When Hf$_2$GeSiO$_8$ (Cmmm) is calculated with DFT (PBEsol), the formation energy is -2.86 eV/atom.
When BaFe$_2$ZrO$_6$ (R3) is calculated with r2SCAN meta-GGA, the computed minimum direct band gap is 1.895 eV.
We ran PET-OMat-S (machine-learned potential) on ordered AlP$_{0.5}$As$_{0.5}$ (R3m) and found that its min. optical phonon freq. at Γ (imag. as negative) is 86.36 cm^-1.
When delta-AuSn (P6$_3$/mmc) is calculated with DFT (PBEsol), the DOS within ~0.2 eV of E$_F$ is 0.329 states/eV per atom and the ⟨v$_F$⟩ is 11.50 10⁵ m/s.
When a two-dimensional structure of molybdenum disulphide is calculated with HSE06 hybrid DFT, the computed minimum direct band gap is 2.309 eV.
We ran HSEsol on In$_3$PAs$_2$ (P6$_3$mc) and found that its computed E$_g$ is 0.65 eV. In experiments on In3PAs2 (alloy, F-43m), the band gap is 0.7 eV (0 K, transmission edge and photoluminescence).
When Li$_2$TaNbS$_6$ (Pmc2$_1$) is calculated with DFT (PBE) (remark: doubtful), the hole eff. mass (directional harmonic avg.) is 0.320 m0.
When ordered Mg$_{0.875}$Zn$_{0.125}$O (P2/m) (shear strain of +2.4% between the [100] and [010] directions) is calculated with r2SCAN meta-GGA, the average electron effective mass is 0.38 m0.
When BaAl$_2$HfO$_6$ (P4/mmm) is calculated with MACE-MPA-0 (machine-learned potential), the min. optical phonon freq. at Γ (imag. as negative) is -181.1 cm^-1.
When tin(IV) iodide (P$\bar{4}$3m) is calculated with DFT-LDA, the min. optical phonon freq. at Γ (imag. as negative) is 35.81 cm^-1.
We ran DFT (PBE) on BaTiGa$_4$ (P6/mmm) and found that its DOS within ~0.2 eV of E$_F$ is 0.821 states/eV per atom, its electron spin polarization in an energy window around E$_F$ is 30.04 % and its maximum local spin moment is 0.690 Bohr magnetons.
We ran PBE+U on Mn4GaAlO7 (P63/mmc) and found that its computed lowest unoccupied minus highest occupied band energy on the Brillouin-zone sampling grid (can exceed the band gap, 0 if smaller than 0.1 eV) is 0.00 eV.
When InGaO3 (R3c) is calculated with DFT-LDA, the computed E$_g$ is 1.66 eV. Experimentally, InGaO3 (β-Ga2O3 type, C2/m) has a band gap of 3.3 eV (approximate).
When alpha-silicon nitride is calculated with DFT (PBE), the cell volume per atom is 10.7 Å³ per atom. In experiments on it, the volume is 10.49 Å³/atom (diffraction).
When Y$_6$ScAlN$_8$ (P2/m) (+1.5% uniaxial deformation along [100]) is calculated with DFT (PBEsol), the strain energy is 2.314 meV/atom and the σ (uniaxial, tension positive) is 3.812 GPa.
When wurtzite boron nitride (+2% uniaxial deformation along [0001]) is calculated with PBE+D3(BJ) (remark: without LO-TO splitting), the top zone-centre optical mode is 1106 cm^-1. Measurements on unstrained BN (hexagonal, AA' stacking, P63/mmc) find a highest zone-centre phonon of 1366 cm⁻¹ (Raman spectroscopy).
We ran PET-OMat-S (machine-learned potential) on double perovskite Cs$_2$InSbBr$_6$ (-3% (111) biaxial strain) and found that its cell volume per atom is 41.5 Å³ per atom.
We ran DFT (PBE) on CoAgZn$_2$ (P4/mmm) (ε$_{biax}$ = +1% in the (001) plane, all other strains zero) and found that its ⟨v$_F$⟩ is 4.809 10⁵ m/s.
We ran DFT (PBEsol) on ordered PtGe$_{0.125}$Si$_{0.875}$ (Pm) (-2% uniaxial deformation along [001]) and found that its lattice parameter a is 5.967 Å, its lattice parameter b is 3.645 Å, its lattice parameter c is 11.00 Å, its D$_{calc}$ is 12.70 g cm⁻³, its avg. NN distance r$_{NN}$ is 2.416 Å and its distance from germanium to the closest atom in its first coordination shell is 2.490 Å.
We ran DFT (PBEsol) on CdZnW$_2$O$_8$ (P2) (-3% (010) biaxial strain) and found that its computed minimum direct band gap is 2.913 eV.
We ran MACE-MPA-0 (machine-learned potential) on PtNi5 (Cmmm) and found that its cell volume per atom is 11.8 Å³ per atom.
We ran MACE-MPA-0 (machine-learned potential) on Pt$_6$AgIn (P4/mmm) and found that its compression modulus is 182 GPa.
When Ni$_{20}$B$_6$Sn$_3$ (Fm$\bar{3}$m) (+3% uniaxial deformation along [111]) is calculated with DFT (PBEsol), the magnetic moment is 0.00 μB/atom.
When Al2Se3 (P-3m1) is calculated with PBE+D3(BJ), the cell volume per atom is 21.4 Å³ per atom. As measured, Al2Se3 (Cc) has a volume of 24.63 Å³/atom (diffraction).
We ran r2SCAN meta-GGA on ordered HgS$_{0.25}$Se$_{0.75}$ (P3m1) (lattice parameters set to Cd$_4$SSe$_3$ values) (remark: without LO-TO splitting) and found that its top zone-centre optical mode is 253 cm^-1.
When zirconium nitride (P6$_3$/mmc) is calculated with TPSS (remark: doubtful), the ⟨v$_F$⟩ is 4.666 10⁵ m/s.
When cesium bismuthide (Fm$\bar{3}$m) (at p = 2 GPa) is calculated with DFT-LDA, the cell volume per atom is 40.0 Å³ per atom.
We ran SevenNet-0 (machine-learned potential) on Fe$_2$CoNiB$_2$ (Cm) and found that its formation energy is -0.32 eV/atom.
We ran DFT (PBE) on Ba$_2$RuNbO$_6$ (P4/mmm) and found that its DOS within ~0.2 eV of E$_F$ is 0.268 states/eV per atom and its maximum local spin moment is 0.888 Bohr magnetons.
When Pb$_3$Zn$_3$TeS$_2$Se$_3$ (P31m) is calculated with DFT (PBE), the average electron effective mass is 0.50 m0.
We ran DFT (PBEsol) on barium zinc oxysulfide (Cmcm) (+3.6% (100) biaxial strain) and found that its strain energy is 18.14 meV/atom and its average in-plane stress (tensile positive) is 4.386 GPa.
We ran PET-OMat-S (machine-learned potential) on BiRuO3 (R3c) and found that its arithmetic mean of the Voigt and Reuss shear moduli is 54.15 GPa, its Young's modulus (Voigt–Reuss–Hill average) is 144.4 GPa, its stiffness matrix element C11 is 267.5 GPa, its stiffness matrix element C12 is 173.1 GPa, its stiffness matrix element C13 is 103.0 GPa and its stiffness matrix element C33 is 138.2 GPa.